With optPBE-vdW, we obtain for trigonal RbZnInBr6 (space group No. 149) a formation enthalpy of -1.30 eV atom⁻¹.

Calculations on tetragonal LiZn2ScO4 (space group No. 121) with optB88-vdW yield a formation enthalpy of -2.42 eV atom⁻¹.

Calculations on CaAl3Zn (space group I4mm) with hybrid DFT (HSE06) (remark: doubtful: it includes the strain energy of another functional's geometry) yield a formation enthalpy of -0.28 eV atom⁻¹.

Calculations on Ge9Si (space group I-4) with hybrid DFT (HSE06) yield a formation enthalpy of 0.01 eV atom⁻¹.

Calculations on monoclinic PbGeSTe (space group No. 8) with SevenNet-0 (machine-learned potential) (remark: doubtful: it relaxed to a cell whose proportions differ from the given one's by over 8%) yield a formation enthalpy of -0.29 eV atom⁻¹.

Calculations on rhombohedral ZrTiNSe (space group No. 160) with DFT (PBEsol) yield a formation enthalpy of -1.54 eV atom⁻¹.

Calculations on monoclinic Mg2C3 (space group No. 12) with MS1 yield a formation enthalpy of 0.18 eV atom⁻¹. In experiments on Mg2C3 (Pnnm), the formation enthalpy is 79.5 kJ/mol (quoted from the NIST-JANAF tables).

With r2SCAN+SOC, we obtain for trigonal Ti3MoAl2 (space group No. 164) a formation enthalpy of -0.43 eV atom⁻¹.